First-principles data

La2Sc2Bi2P (I4/mmm)
functional: r²SCAN+rVV10
calculated VBM–CBM gap: 0.00 eV

rock-salt cesium hydride
functional: r²SCAN+rVV10
calculated VBM–CBM gap: 2.55 eV
lab value: band gap = 4.4 eV (at zero pressure)

Y4PNSe2 (P2/m)
functional: HSE06
calculated VBM–CBM gap: 0.00 eV

ScAgGe (Pnma)
functional: HSE06
calculated VBM–CBM gap: 0.00 eV

C18H13Cl2NO3 (P-1)
functional: HSE06
calculated VBM–CBM gap: 3.61 eV

Cs2SbH (Pnma)
functional: HSE06
calculated VBM–CBM gap: 1.73 eV

SrSi2 (P-3m1)
functional: r2SCAN
calculated VBM–CBM gap: 0.00 eV
lab value: SrSi2 (P4332): band gap = 0.04 eV (polycrystal, electrical transport)

NaAg2YCl6 (R3)
functional: HSE06
calculated VBM–CBM gap: 4.36 eV